Within AM05, tetragonal InAg2BSe4 in #82 is found to have a computed widest gap near the Fermi level of 0.497 eV and a computed gap between filled and empty levels of 0.497 eV.
A neutral O vacancy (V_{O}) (next to 1 Al, 1 Cu and 2 Ga) in orthorhombic AlGaCu2O4 in #51 (calculated in a cell of 32 atoms) was studied in M08-HX, where its computed widest gap near the Fermi level equals 5.376 eV and its computed gap between filled and empty levels equals 5.376 eV. As measured, undoped CuAl0.5Ga0.5O2 (alloy, R-3m) has a band gap of 2.84 eV (optical absorption).
Within PBEsol, monoclinic Ta4Y11LaO28 in #12 is found to have a computed widest gap near the Fermi level of 3.573 eV and a computed gap between filled and empty levels of 3.573 eV.
Within HSE06, monoclinic ordered Mg0.75Zn0.25O in #15 is found to have a computed widest gap near the Fermi level of 5.176 eV and a computed gap between filled and empty levels of 5.176 eV.
Within PBEsol, substitutional Au on the Sn site (Au_{Sn}) in rhombohedral SnSb2Te4 in #166 (substituted fraction x = 1/4) is found to have a computed widest gap near the Fermi level of 0.251 eV and a computed gap between filled and empty levels of 0.000 eV.
A neutral Na vacancy (V_{Na}) in elpasolite FeNaK2F6 (calculated in a cell of 40 atoms) was studied in r2SCAN, where its computed widest gap near the Fermi level equals 1.951 eV and its computed gap between filled and empty levels equals 0.000 eV.
Within HSE06@PBE, a neutral Se interstitial in Tl3AsSe3 in R3m (28-atom cell) is found to have a computed widest gap near the Fermi level of 1.325 eV and a computed gap between filled and empty levels of 1.325 eV. As measured, undoped Tl3AsSe3 (R3m) has a band gap of 1.3 eV.
Y substituting for Ca in PbFCl-type CaHCl in P4/nmm (1 in 8) was studied in r2SCAN, where its computed widest gap near the Fermi level equals 3.888 eV and its computed gap between filled and empty levels equals 0.103 eV.
ZnWO4 in P2/c was studied in r2SCAN+D3(BJ)-ATM, where its computed widest gap near the Fermi level equals 3.305 eV and its computed gap between filled and empty levels equals 3.305 eV.
Within vdW-DF2, Ag substituting for Cd in NiCdF6 in R-3 (1 in 4) is found to have a computed widest gap near the Fermi level of 0.650 eV and a computed gap between filled and empty levels of 0.000 eV.
Within PBE0, YSc7N8 in P4/mmm is found to have a computed widest gap near the Fermi level of 1.554 eV and a computed gap between filled and empty levels of 1.554 eV.
monoclinic ordered Mg0.375Cd0.625Se in #6 was studied in MN15, where its computed widest gap near the Fermi level equals 3.415 eV and its computed gap between filled and empty levels equals 3.415 eV.
Substitutional Cd on the Mg site (Cd_{Mg}) in cubic magnesium nitride (substituted fraction x = 1/24) was studied in HSE06, where its computed widest gap near the Fermi level equals 2.508 eV and its computed gap between filled and empty levels equals 2.508 eV. Measurements on undoped Mg3N2 (Ia-3) find a band gap of 2.8 eV.
A neutral Au antisite on the Cs site (Au_{Cs}) in orthorhombic AuCsTe in #51 (calculated in a cell of 24 atoms) was studied in r2SCAN+D4, where its computed widest gap near the Fermi level equals 1.636 eV and its computed gap between filled and empty levels equals 1.636 eV.
Within HSE06, a neutral O interstitial defect (O_{i}) in orthorhombic phosphorus pentabromide in #57 (calculated in a cell of 48 atoms) is found to have a computed widest gap near the Fermi level of 2.210 eV and a computed gap between filled and empty levels of 2.210 eV.
Substitutional Ti on the Sn site (Ti_{Sn}) in orthorhombic strontium stannate in #74 (substituted fraction x = 1/8) was studied in r2SCAN, where its computed widest gap near the Fermi level equals 3.060 eV and its computed gap between filled and empty levels equals 3.060 eV. Experiment gives undoped SrSnO3 (perovskite, Pnma) an optical gap of 4.06 eV.
orthorhombic ZnCs2Si in #63 was studied in r2SCAN, where its computed widest gap near the Fermi level equals 0.787 eV and its computed gap between filled and empty levels equals 0.787 eV.
Within r2SCAN, substitutional P on the N site (P_{N}) (next to 2 Ga and 2 In) in orthorhombic ordered In0.2Ga0.8N in #44 (substituted fraction x = 1/15) is found to have a computed widest gap near the Fermi level of 0.794 eV and a computed gap between filled and empty levels of 0.794 eV. In experiments on In0.2Ga0.8N (alloy, P63mc), the band gap is 2.4 eV (film, 298 K, n-type, corrected for Fermi energy using interpolated electron mass, resonant Raman scattering).
Within DD-RSH-CAM, a neutral O vacancy (V_{O}) (next to 3 Mg and 1 Sn) in monoclinic SnMg4SiO8 in #12 (calculated in a cell of 28 atoms) is found to have a computed widest gap near the Fermi level of 5.304 eV and a computed gap between filled and empty levels of 5.304 eV.
Substitutional S on the O site (S_{O}) (site 3 of 5) in monoclinic TiLu2SiO7 in #8 (substituted fraction x = 1/21) was studied in HSE06, where its computed widest gap near the Fermi level equals 4.550 eV and its computed gap between filled and empty levels equals 4.550 eV.
cubic TiAu3NaTe4 in #215 was studied in HSE06, where its computed widest gap near the Fermi level equals 1.454 eV and its computed gap between filled and empty levels equals 1.454 eV.
Within HSE06, a neutral Te vacancy (V_{Te}) in monoclinic Pb3Se2Te in #10 (calculated in a cell of 24 atoms) is found to have a computed widest gap near the Fermi level of 0.494 eV and a computed gap between filled and empty levels of 0.194 eV.
Substitutional Cs on the Rb site (Cs_{Rb}) in orthorhombic BaRbBr3 in #59 (substituted fraction x = 1/6) was studied in r2SCAN+rVV10, where its computed widest gap near the Fermi level equals 4.653 eV and its computed gap between filled and empty levels equals 4.653 eV.
Within GW (G₀W₀@r2SCAN), a neutral O vacancy (V_{O}) (site 1 of 3) in orthorhombic ordered Ge0.2Si0.8O2 in #22 (calculated in a cell of 30 atoms) is found to have a computed widest gap near the Fermi level of 7.852 eV and a computed gap between filled and empty levels of 7.852 eV.